Simulation summary

formula, space group, case, measured, method, remark, calculated band gap [eV]
La2Zn3, No. 164, lattice fixed to that of Sr2Zn3, -, HSEsol+SOC, -, 0.00
SrTiN2, No. 166, lattice fixed to that of SrHfN2, "unstrained SrTiN2 (P4/nmm): band gap = 1.63 eV (polycrystal, optical absorption edge)", GW (G0W0@r²SCAN), -, 0.57
TiAg2In4, No. 123, -, -, DFT-HSE06, -, 0.00
La3O4Br, P4/mmm, -, -, DFT-HSE06, -, 3.93
SrScF5, No. 2, -, -, DFT-HSE06, -, 7.73
Al3NAs2, No. 156, -, -, DFT-r2SCAN, -, 0.00
AgHg2InS4, I-42m, +2% uniaxial strain along [001], -, SOGGA, -, 0.00
NaLuAs2O7, No. 5, lattice fixed to that of NaScAs2O7, -, optB88-vdW, -, 3.88
HfNi4Au, No. 216, -, -, DFT-HSE06, -, 0.00
CsAgBr2, No. 129, -, -, DFT-HSE06, -, 3.06
SrCd3O4, Pm-3m, on the lattice of SrCa3O4, -, DFT-HSE06, -, 0.86
Cs3RbSb2F10, Amm2, -, -, GW (G0W0@r²SCAN), -, 7.75
SnSi2, I41/amd, -0.75% biaxial strain in the (001) plane, -, MN15-L, -, 0.45
hexagonal Co3N, -, (11-20) plane strained biaxially by -1.5%, -, DFT-PBEsol, -, 0.00
AlBN2, No. 160, pressure: 10 GPa, -, DD-RSH-CAM, -, 5.06
1T-TiS2, -, strained +1.12% in shear between [11-20] and [1-100], "unstrained TiS2 (1T, P-3m1): band gap = 0.17 eV", HISS, -, 0.89
HfZr3Au2, No. 99, -, -, DFT-HSE06, -, 0.00
NaAuO2, No. 63, -, -, DFT-HSE06, -, 2.75
Re4S5Se3, P3m1, on the lattice of W4S5Se3, -, r²SCAN+D3(BJ), doubtful: the cell isn't fully relaxed, 0.00
LaY3O4Br2I2, No. 107, -, -, r²SCAN+D3(BJ)-ATM, -, 3.96
LuScGa4S8, No. 12, -, -, DFT-PBEsol, -, 0.00
Ti6Cd2Cu, No. 69, +0.75% [010] uniaxial strain, -, DFT-HSE06, -, 0.00
RbIF, No. 139, lattice fixed to that of CsIF, -, DFT (LDA), -, 1.48
KBaSeBr, No. 123, lattice fixed to that of KBaSeCl, -, M06-2X, -, 5.24